First-principles data

CdZnSeTe [Pmm2], +2% biaxial strain in the (001) plane
functional: HSE06@PBE
calculated lowest direct band-gap energy E$_{dir}$: 1.543 eV

monoclinic ordered Ge$_{0.125}$Si$_{0.875}$ [#8]
functional: HSE06@PBE
calculated lowest direct band-gap energy E$_{dir}$: 1.231 eV

tetragonal LuGaO$_3$ [#140]
functional: PBE
calculated lowest direct band-gap energy E$_{dir}$: 3.653 eV

tetragonal Ba$_2$TiSnO$_6$ [#123]
functional: HSE06
calculated lowest direct band-gap energy E$_{dir}$: 4.422 eV

In2PAs [P-4m2]
functional: LDA
remark: doubtful: the gap is so narrow that the bands may be crossed or inverted
calculated lowest direct band-gap energy E$_{dir}$: 0.084 eV

zinc-blende ZnS [F-43m], +2.4% biaxial strain in the (001) plane
functional: GW (G₀W₀@PBE)
calculated lowest direct band-gap energy E$_{dir}$: 3.129 eV
experimental value: unstrained ZnS (zincblende, F-43m): band gap 3.85 eV (19 K, measured value quoted from literature)

rhombohedral BaTiO$_3$ [#160], at 4 GPa
functional: HSEsol
calculated lowest direct band-gap energy E$_{dir}$: 4.088 eV
experimental value: BaTiO3 (tetragonal, P4mm) at ambient pressure: smallest direct gap 3.05 eV (single crystal, 298 K, from k^2 extrapolation, optical absorption edge)

tetragonal Pb$_2$ZrSnO$_6$ [#99]
functional: PBE
remark: doubtful
calculated lowest direct band-gap energy E$_{dir}$: 2.562 eV

monoclinic ordered Si$_{0.5}$Ge$_{2.5}$N$_4$ [#6]
functional: HSE06
calculated lowest direct band-gap energy E$_{dir}$: 4.127 eV

trigonal TiSi$_2$C$_3$ [#156], biaxially strained by -1.5% in the (0001) plane
functional: PBE0
calculated lowest direct band-gap energy E$_{dir}$: 2.665 eV

cubic Na$_3$BiSe$_3$ [#198]
functional: HSE06
calculated lowest direct band-gap energy E$_{dir}$: 2.647 eV

rhombohedral Mn$_2$ZrTiO$_6$ [#146], biaxially strained by +1.5% in the (0001) plane
functional: PBE
calculated lowest direct band-gap energy E$_{dir}$: 1.449 eV

trigonal LaScO$_3$ [#156]
functional: r2SCAN
calculated lowest direct band-gap energy E$_{dir}$: 4.172 eV
experimental value: LaScO3 (Pnma): band gap 6.0 eV (onset of optical conductivity)

cubic ordered Si$_{0.625}$Ge$_{0.375}$ [#215], at 1.5 GPa
functional: GW (G₀W₀@PBE)
calculated lowest direct band-gap energy E$_{dir}$: 0.882 eV

trigonal Al$_3$PAs$_2$ [#156]
functional: GW (G₀W₀@LDA)
calculated lowest direct band-gap energy E$_{dir}$: 2.596 eV

WO3 [Pm-3m], +2.4% uniaxial strain along [111], other dimensions held
functional: PBE
calculated lowest direct band-gap energy E$_{dir}$: 1.522 eV
experimental value: unstrained WO3 (P21/c): smallest direct gap 3.5 eV (direct optical gap, photoelectrochemical)